At the GGA-PBE level, TaCuNiAl in #99 (remark: doubtful: it includes the strain energy of another functional's geometry) shows a formation energy from the elements of -0.25 eV atom⁻¹.
According to SevenNet-0 (machine-learned potential), white tin (Sn) (+1.5% biaxial strain in the (001) plane) has an average volume per atom of 29.3 Å³ per atom. As measured, unstrained Sn (I41/amd) has a volume of 27.06 Å³/atom (298 K, diffraction).
According to PET-OMat-S+D3(BJ) (machine-learned potential), LuBi$_2$O$_4$Br in #123 has an average volume per atom of 16.8 Å³ per atom. In the lab, LuBi2O4Br (P4/mmm) shows a volume of 16.82 Å³/atom (diffraction).
At the MACE-MPA-0 (machine-learned potential) level, Nb3Ni in Pm-3m shows a formation energy from the elements of 0.06 eV atom⁻¹.
According to r²SCAN, HfSiO4 in I41/amd has an average volume per atom of 10.7 Å³ per atom. When HfSiO4 (I41/amd) is measured, the volume is 10.73 Å³/atom (diffraction).
At the PET-OMat-S (machine-learned potential) level, AgCuAl in #156 (remark: without LO-TO splitting) shows a top zone-centre optical mode of 309 cm-1.
At the GGA-PBEsol level, zinc-blende GaAs in F-43m (at 0.5 GPa) shows a lattice parameter a of 5.648 angstrom, a calculated density of 5.332 g/cm³, a nearest-neighbor distance averaged over all atoms of 2.446 angstrom, a minimum first-shell coordination distance d$_{min}$ of As of 2.446 angstrom, a longest As–neighbour distance in the first coordination sphere of 2.446 angstrom and a relative volume change of -0.677 %. In experiments on GaAs (F-43m) at ambient pressure, the density is 5.32 g/cm³ (semi-insulating). In experiments on GaAs (cubic, F-43m) at ambient pressure, a = 5.653 Å.
At the LDA level, rock-salt PbSe in Fm-3m (-2.4% biaxial strain in the (001) plane) shows a strain energy of 16.65 meV/atom and a mean in-plane stress σ$_∥$ (positive = tensile) of -4.464 GPa.
According to GGA-PBEsol, B$_4$As$_3$N in #215 has a bulk modulus B$_0$ of 169 GPa.
According to r²SCAN, TiLi2Al in Fm-3m has a Debye temperature Θ$_D$ from the average sound velocity of 598.3 K.
According to GGA-PBEsol, ScPd$_3$ in #221 (on the lattice of TiPd3) has a nearest-neighbor distance averaged over all atoms of 2.734 angstrom and a mean Sc-site bond distance (CN = 12) of 2.734 angstrom.
According to GGA-PBEsol, TiCu$_2$Al in #99 has an electron-phonon resistivity at 300 K of 23.6 micro-ohm cm.
At the GGA-PBEsol level, CaMgSi$_2$O$_6$ in #148 shows a calculated density of 3.211 g/cm³, a nearest-neighbor distance averaged over all atoms of 1.856 angstrom, a lattice parameter a of 4.811 angstrom, a c-axis lattice parameter of 16.76 angstrom and a mean Si-site bond distance (CN = 3) of 1.772 angstrom. When CaMgSi2O6 (diopside, C2/c) is measured, the density is 3.275 g/cm³ (single crystal, at 1 atm).
According to PBEsol on HSE06 bands + SOC, AlAs (-0.5% uniaxial strain along [111]) has a mean mobility of electrons over crystal directions at room temperature of 460.3 cm² V⁻¹ s⁻¹, a μ$_e$ along the stress axis at room temperature of 438.2 cm² V⁻¹ s⁻¹, a mean electron mobility transverse to the applied stress at room temperature of 471.3 cm² V⁻¹ s⁻¹, a directionally averaged hole mobility at room temperature of 224.9 cm² V⁻¹ s⁻¹, a μ$_h$ along the stress axis at room temperature of 377.9 cm² V⁻¹ s⁻¹ and a 300 K mobility of holes averaged over directions perpendicular to the stress of 148.5 cm² V⁻¹ s⁻¹. Experimentally, unstrained AlAs (zincblende, F-43m) has an electron mobility of 280 cm²/(V s) (300 K) and a hole mobility of 200 cm²/(V s) (300 K, intrinsic).
According to GGA-PBEsol, BAl$_2$P$_2$As in #156 has an average volume per atom of 18.2 Å³ per atom.
According to GGA-PBEsol, GaAl2N3 in P-3m1 has a lattice parameter a of 2.905 angstrom, a c-axis lattice parameter of 7.121 angstrom, a calculated density of 5.288 g/cm³ and a nearest-neighbor distance averaged over all atoms of 2.043 angstrom.
According to r²SCAN, HfWC$_2$ in #164 has an average volume per atom of 11.8 Å³ per atom.
At the LDA level, CdBeSSe in P3m1 shows a bulk modulus B$_0$ of 71 GPa.
At the r²SCAN level, γ-VH$_2$ (-0.5% biaxial strain in the (001) plane) shows a basal-plane ρλ of 7.182 10⁻¹⁶ Ω m², a ρλ along the c-axis of 6.852 10⁻¹⁶ Ω m², a strain energy of 0.328 meV/atom and a mean in-plane stress σ$_∥$ (positive = tensile) of -1.732 GPa.
According to PET-OMAD-S (machine-learned potential), hcp Ti has a bulk modulus B$_0$ of 109 GPa. When it is measured, the bulk modulus is 108.4 GPa (α (hcp), 293 K).
At the GGA-PBE level, CdMg$_2$N$_2$ in #164 shows a conduction-band effective mass of 0.10 m₀.
At the GGA-PBE level, rocksalt SrO in #225 shows a VRH shear modulus G of 55.38 GPa, a modulus of elasticity (Hill average) of 136.5 GPa, a c$_{11}$ of 160.7 GPa, a c$_{12}$ of 46.99 GPa and a c$_{44}$ of 54.40 GPa. As measured, it has a shear modulus of 58.7 GPa (300 K, Hill average of single-crystal elastic constants), a Young's modulus of 143 GPa (cubic, polycrystal, 293 K, isotropic average from single-crystal data), a C11 of 173 GPa (NaCl type, single crystal, 298 K), a C12 of 43.5 GPa (rock salt, single crystal) and a C44 of 59.5 GPa (single crystal, 200 K).
At the LDA level, B2 LuMg in Pm-3m shows an average volume per atom of 23.6 Å³ per atom. In experiments on it, the volume is 25.33 Å³/atom (diffraction).
According to GW (G0W0 from PBE), half-Heusler HfNiSi has a theoretical energy band gap of 1.30 eV.
According to PBEsol+D3(BJ), GePbC$_2$ in #115 has an average volume per atom of 14.5 Å³ per atom.
According to GGA-PBEsol, IrPtAg2 in P4/mmm has a c$_{12}$ of 146.1 GPa, a c$_{13}$ of 167.9 GPa, a c$_{33}$ of 229.6 GPa, a c$_{44}$ of 56.92 GPa, a maximum site-projected spin moment of 0.262 Bohr magnetons and an isotropically averaged Drude plasma energy of 6.498 eV.
According to LDA, B2 NiAl in Pm-3m has a density of states N(E) averaged over approximately E$_F$ ± 0.2 eV of 0.395 states/eV per atom, an average Fermi velocity of 7.273 10⁵ m/s, a VRH shear modulus G of 82.35 GPa, a modulus of elasticity (Hill average) of 215.4 GPa, a c$_{11}$ of 239.4 GPa and a c$_{12}$ of 160.6 GPa. Measurements on it find a shear modulus of 76 GPa, a Young's modulus of 190 GPa, a C11 of 212 GPa (B2, single crystal, 298 K) and a C12 of 135.4 GPa (single crystal).
According to PBE+D4, GaP (-3% biaxial strain in the (111) plane) has a theoretical energy band gap of 1.23 eV. In the lab, unstrained GaP (F-43m) shows a band gap of 2.2 eV (surface-barrier photoresponse).
At the r²SCAN level, RuZr$_3$N$_4$ in #139 shows a formation energy from the elements of -1.35 eV atom⁻¹.
At the PET-OMAD-S (machine-learned potential) level, BaMg$_2$BiAs in #12 shows a formation energy from the elements of -0.77 eV atom⁻¹.
At the GGA-PBEsol level, ordered ZnS$_{0.5}$Te$_{0.5}$ in #115 (+2.4% biaxial strain in the (001) plane) shows a perpendicular strain ε$_⊥$ along the (001) normal of -2.922 %.
According to RPBE, AuIn2 in Fm-3m (+3% biaxial strain in the (111) plane) has an average volume per atom of 27.4 Å³ per atom. Measurements on unstrained AuIn2 (Fm-3m) find a volume of 22.91 Å³/atom (diffraction).